Comparing methods with experiment: volume

NaZr2(PO4)3 (R-3c): calculated: r2SCAN+rVV10 14.12 Å³/atom; r2SCAN meta-GGA 14.26 Å³/atom | measured: 14.15 Å³/atom (diffraction)
Li6Gd(BO3)3 (P21/c): calculated: r2SCAN meta-GGA 10 Å³/atom | measured: 10.13 Å³/atom (diffraction)
Er2Ni3B6 (Cmmm): calculated: r2SCAN meta-GGA 10.25 Å³/atom; DFT (PBE) 10.37 Å³/atom | measured: 10.46 Å³/atom (diffraction)
Zr2Si (I4/mcm): calculated: HSE06 hybrid DFT 19.26 Å³/atom; r2SCAN meta-GGA 19.4 Å³/atom; DFT (PBE) 19.42 Å³/atom | measured: 19.39 Å³/atom (diffraction); 19.29 Å³/atom (diffraction)
C14H20MnN2O10 (P-1): calculated: r2SCAN+D3(BJ) 8.807 Å³/atom; vdW-DF2 9.434 Å³/atom; optB88-vdW 8.654 Å³/atom | measured: 9.37 Å³/atom (295 K, diffraction)
alpha-AuSe: calculated: PBE+D3(BJ) 23.03 Å³/atom; rev-vdW-DF2 23.68 Å³/atom; r2SCAN+D4 23.86 Å³/atom | measured: 23.11 Å³/atom (diffraction)
EuAgAs (P63/mmc): calculated: DFT (PBEsol) 22.25 Å³/atom; SevenNet-0 (machine-learned potential) 24.25 Å³/atom; r2SCAN meta-GGA 23.66 Å³/atom | measured: 23.86 Å³/atom (diffraction)
C7H8N2O4 (P-1): calculated: r2SCAN+rVV10 9.33 Å³/atom | measured: 9.98 Å³/atom (294 K, diffraction)